DFT results

When SnPdAg2 (Pm, no. 6) (-0.5% isotropic strain within the (100) plane) is calculated with r²SCAN, the calculated band gap is 0.0 eV. We ran LDA on Zn2MgO3 (Cmc21, no. 36) and found that its calculated band gap is 1.3 eV. As measured, Zn2MgO3 (alloy, P63mc) has a band gap of 3.99 eV (film, optical transmission). We ran PBE0@PBE on Cd3BeSe2Te2 (P3m1, no. 156) and found that its calculated band gap is 1.8 eV. When rocksalt SrS is calculated with GGA-PBEsol, the calculated band gap is 2.4 eV. Experimentally, it has a band gap of 4.1 eV (298 K). We ran r²SCAN on CdZnS2 (P3m1) (P3m1 order with 25% unlike pairs) and found that its calculated band gap is 1.8 eV. When AlGaIn2O6 (R3, no. 146) (+1% strain applied along the [0001] axis) is calculated with HSE06@PBE, the calculated band gap is 3.8 eV. We ran GGA-PBE on Bi2InGa (P3m1, no. 156) and found that its calculated band gap is 0.0 eV. When Al3YLa2O9 (Cmmm, no. 65) is calculated with WC, the calculated band gap is 3.2 eV. When Pb2ZrTiO6 (P4mm) is calculated with HSE, the calculated band gap is 3.8 eV. We ran HSE on HfSi2O6 (C222, no. 21) (pressure: 12 GPa) and found that its calculated band gap is 5.9 eV. When Si2GeO6 (C222, no. 21) (-1.6% isotropic strain within the (001) plane) is calculated with HSE06@PBE, the calculated band gap is 6.4 eV. We ran PBE+D3(BJ) on 2H-WSSe (P63mc, no. 186) and found that its calculated band gap is 0.8 eV. Experimentally, WSSe (P3m1) has an optical gap of 1.84 eV (film, 1 layer, photoluminescence band centre).